Simulation summary

| crystal | symmetry | functional | average volume per atom [Å3/atom] | experiment |
|---|---|---|---|---|
| FeSi-type OsSi | - | PET-MAD-S 1.6 (machine-learned potential) | 13 | volume 13.22 Å³/atom (diffraction) |
| RhCo | R-3m | PBEsol | 12 | - |
| NaBiTe2 | R3m | PET-OMAD-S (machine-learned potential) | 39 | - |
| SnGe2Se3 | Cm | SevenNet-l3i5 (machine-learned potential) | 26 | - |
| TaCu | P-6m2 | EAM (force field) | 14 | - |
| CsRbH2 | P4/mmm | SevenNet-0 (machine-learned potential) | 30 | - |
| InGa2Al2As5 | Cm | PBE | 25 | - |
| B2 RuAl | - | PET-OMat-S (machine-learned potential) | 14 | volume 13.39 Å³/atom (diffraction) |
| MgHgSeTe | P3m1 | PET-MAD-S 1.6 (machine-learned potential) | 32 | - |
| TaW2 | Fmmm | EAM (force field) | 16 | - |
| Ga3AlInAsSb4 | Cm | r2SCAN | 29 | - |
| ThReB4 | Cmmm | r2SCAN | 11 | - |